DFT results

Ga₃As₂Sb (P3m1), in the unit cell of In₃As₂Sb by DFT (PBEsol) → density of states within about 0.2 eV of the Fermi level 0.069 states/eV per atom, shear modulus (Hill average) 25.25 GPa, Young's modulus (Hill average) 52.23 GPa, elastic constant C11 53.02 GPa, elastic constant C12 3.53 GPa, elastic constant C13 -0.58 GPa
Co6HfZr2Si6 (C2/m), -0.8% biaxial strain in the (001) plane by DFT (r2SCAN) → volume 13.1 Å³ per atom
KBiTe₂ (R-3m) by DFT (PBE) → bulk modulus 25 GPa
filled skutterudite LaFe₄P₁₂, +2.25% biaxial strain parallel to (001) by DFT (PBEsol) → volume 14.1 Å³ per atom [measured: unstrained LaFe4P12 (Im-3): volume 14.13 Å³/atom (diffraction)]
GaAlAsSb (P3m1), at 1.5 GPa by GW (G0W0 from PBE) → computed band gap 0.81 eV
PbSi₂C₃ (P3m1), at 1.5 GPa by HSE06@PBE → computed smallest direct gap 2.167 eV
GaTe, sheet by hybrid DFT (HSE06) → computed band gap 2.05 eV
InGaAl2Se6 (R3) by DFT (PBEsol) (remark: without LO-TO splitting) → top optical phonon 296 cm⁻¹
GaSb (gallium antimonide) by DFT (PBE) → lattice constant a 6.211 Å, density 5.308 g/cm³, mean distance to the nearest neighbour 2.690 Å [measured: a = 6.095 Å (sphalerite, 298 K), density 5.619 g/cm³ (sphalerite)]
PtPdSe₄ (P2₁/c), biaxially strained by +3% in the (001) plane, cell otherwise fixed by rev-vdW-DF2 (remark: doubtful) → energy relative to the unstrained cell 22.49 meV/atom
CdSnO3 (Pnma) by DFT (PBE) (remark: doubtful: it includes the strain energy of another functional's geometry) → energy relative to the R-3 structure 30.45 meV/atom
CdMgZn₂Se₄ (P-42m), +2.4% biaxial strain parallel to (110) by DFT (PBE) → mean electron mass 0.10 electron masses
InGa₂N₃ (I-4m2), -1% [001] uniaxial strain by DFT (PBEsol) → volume 12.6 Å³ per atom
PtGe (platinum monogermanide) (F-43m) by DFT (PBEsol) → density of states within about 0.2 eV of the Fermi level 0.424 states/eV per atom, mean Fermi velocity 9.416 10⁵ m/s
Ba₃Mn₂O₈ (barium manganate(V)) (R-3m) by SCAN (remark: doubtful: it includes the strain energy of another functional's geometry) → energy of formation -2.62 eV per atom
MoSeTe, sheet by DFT (LDA) (remark: doubtful) → electron affinity 4.47 eV